Computed values

- La₃NdNi₄ [P3m1]: r2SCAN meta-GGA formation energy per atom -0.2 eV atom⁻¹
- CsZnIn2As3 [P42/mmc]: r2SCAN+rVV10 ρ 5.41 g/cc, E_compound − E_competing phases -15 meV/atom, cohesive energy 2.89 eV atom⁻¹
- InAl₄N₅ [I4̄]: HSE06 hybrid DFT theoretical E_g^dir 4.11 eV [measured: Al0.8In0.2N (alloy, P63mc): band gap 4.44 eV (film, in the basal plane, 300 K, spectroscopic ellipsometry)]
- MgHfGe₃O₉ [R3̄]: r2SCAN meta-GGA electronic part of the relative permittivity at the r²SCAN level 3.85
- ScWC2 [P63/mmc], (10-10) surface: r2SCAN meta-GGA specific surface energy 2.1 J/m2
- AgW2Se2S2I [Pc], interstitial H: the study of a defect (r2SCAN+rVV10, against HSE06's band edges) formation energy of the defect with the Fermi level at mid-gap, under growth conditions that favour it 1.30 eV
- LiCrVO₄ [Imma]: r2SCAN+U compression modulus 132 GPa
- Nb₆AlBi [P4/mmm]: r2SCAN meta-GGA formation energy per atom -0.1 eV atom⁻¹